Formula, Space group, System, Method, Remark, Result, lab value
trigonal Zr30BeIn4CBi18, P31m, element: C, "a learned potential, harmonic, on a structure that the potential relaxed and DFT didn't", -, "lowest optical phonon at Γ (negative if imaginary) by a learned potential 41 cm⁻¹; highest phonon at Γ without the LO shift by a learned potential 489 cm⁻¹; lowest phonon among the waves that double the cell (negative if imaginary) by a learned potential 22 cm⁻¹; most imaginary phonon (negative, or 0 if there is none) by a learned potential 0 cm⁻¹; top of the phonon spectrum by a learned potential 489 cm⁻¹; mean phonon frequency by a learned potential 146 cm⁻¹", -
monoclinic Cr2GeO5, C2/c, -, r2SCAN meta-GGA, -, shear modulus 114 GPa; Young's modulus 289 GPa, -
La5Sm3O12, P3m1, -, HSE06 hybrid DFT, -, density 7.07 g/cm³; energy above competing phases 34 meV/atom, -
monoclinic Ba2CoSbO6, C2/m, "neutral missing oxygen atom (v(O)), oxygen chemical potential at its upper limit", r2SCAN+U, -, formation energy 2.24 eV, -
NiB, Pnma, "(101) surface, no spin", r2SCAN meta-GGA, -, surface energy 2.02 J/m², -
orthorhombic CsCuHfSe2S, Cmcm, -, HSE06 hybrid DFT, -, calculated band gap 1.38 eV, -
trigonal Tl3Hf7TaSb4S24, P312, (0001) slab, r2SCAN meta-GGA, -, ionization energy 5.00 eV, -
hexagonal Sc4GaN3, P63/mmc, -, r2SCAN meta-GGA, -, density 4.47 g/cm³; energy above competing phases 23 meV/atom; cohesive energy 5.95 eV/atom; states at Fermi level 0.23 per eV per atom, -
triclinic Ag8Al6RhHfF32, P-1, -, r2SCAN meta-GGA, -, density 5.25 g/cm³; energy above competing phases 64 meV/atom; cohesive energy 4.57 eV/atom, -
hexagonal ZrOs2, P63/mmc, (10-11) slab, r2SCAN meta-GGA, -, work function 3.79 eV, -
NbPtAl, Cmcm, (011) surface, r2SCAN meta-GGA, -, work function 4.24 eV, -
tetragonal FeAl3, P42/mnm, -, r2SCAN meta-GGA, -, density 3.73 g/cm³; energy above competing phases 19 meV/atom; cohesive energy 4.07 eV/atom, FeAl3 (C2/m): density = 3.89 g/cm³
InGa3Se5, C2, -, r2SCAN+rVV10, -, magnetic moment 0.00 μB per atom, -
Mo15S19, P63/m, -, r2SCAN meta-GGA, -, volume 20.8 Å³ per atom, volume = 20.46 Å³/atom (diffraction)
cubic WCr, Pm-3m, -, r2SCAN meta-GGA, -, shear modulus 144 GPa; Young's modulus 372 GPa, -
trigonal In8Te, P-3m1, (01-13) slab, r2SCAN meta-GGA, "on (01−13), next to In", barrier to splitting gaseous CO2 in r2SCAN 1.34 eV; barrier to splitting adsorbed CO2 in r2SCAN 1.45 eV; transition-state energy for splitting CO2 in r2SCAN 1.34 eV, -
cubic La2Te2O7, Fd-3m, -, HSE06 hybrid DFT, -, calculated least direct gap 2.78 eV; calculated band gap with spin-orbit coupling 2.32 eV, -
tetragonal Fe2Co2BAs2, I4/m, -, r2SCAN meta-GGA, -, density 7.80 g/cm³; cohesive energy 4.44 eV/atom; states at Fermi level 0.616 per eV per atom, -
ThGe3, Cmcm, -, r2SCAN meta-GGA, -, volume 22.4 Å³ per atom, -
monoclinic LiMgAl3TiSi2O12, P21, -, r2SCAN meta-GGA, -, density 3.18 g/cm³; energy above competing phases 42 meV/atom; cohesive energy 6.22 eV/atom, -
tetragonal ScPt2, I41/amd, (116) slab, r2SCAN meta-GGA, -, work function 4.44 eV, -
triclinic Bi3SbO8, P-1, -, r2SCAN meta-GGA, -, magnetic moment 0.00 μB per atom, -
orthorhombic ZrSn3O8, Pmn21, -, evGW0 from r2SCAN, -, least direct gap by evGW0 3.80 eV, -
monoclinic Mg5FeO6, C2/m, -, r2SCAN+U, -, largest atomic moment 3.46 μB; magnetisation 0.00 T; lead of parallel spins over the best other order -1 meV per magnetic atom, -
Li4MgPd4Ga, Cmmm, "(010) surface, sites: 2", "RPA, on RPBE's structures", -, adsorption energy of H in the RPA -0.35 eV; adsorption energy of CO in the RPA -0.17 eV; adsorption energy of H less that of CO in the RPA -0.18 eV, -
orthorhombic Rb2KVSe3S, Pnma, "(011) slab, slab: large", the study of adsorption in HSE06+D4 (starting from r2SCAN+rVV10's structures), -, adsorption energy of H by HSE06+D4 0.09 eV, -
cubic RhSnSb, F-43m, -, r2SCAN meta-GGA, -, density 8.73 g/cm³; energy above competing phases 108 meV/atom; cohesive energy 4.10 eV/atom; states at Fermi level 0.49 per eV per atom, -
orthorhombic NaLiTe, Pnma, "(100) slab, against: InP", "HSE06, as a correction to r2SCAN+rVV10", about 0.9 eV more on a face of like energy, ionisation energy by HSE06 3.81 eV; electron affinity by HSE06 0.63 eV, -
AgCuBeSiTe4, I-4, (110) surface, r2SCAN+rVV10, -, surface energy 0.62 J/m², -
orthorhombic ScTi4N6, Cmcm, (001) slab, r2SCAN meta-GGA, -, surface energy 1.71 J/m², -
tetragonal ZrMnGe, P4/nmm, -, r2SCAN meta-GGA, -, bulk modulus 120 GPa, -
Ca3Pt2, C2/m, -, r2SCAN meta-GGA, -, density 6.63 g/cm³; energy above competing phases 39 meV/atom; cohesive energy 4.39 eV/atom; states at Fermi level 0.40 per eV per atom, -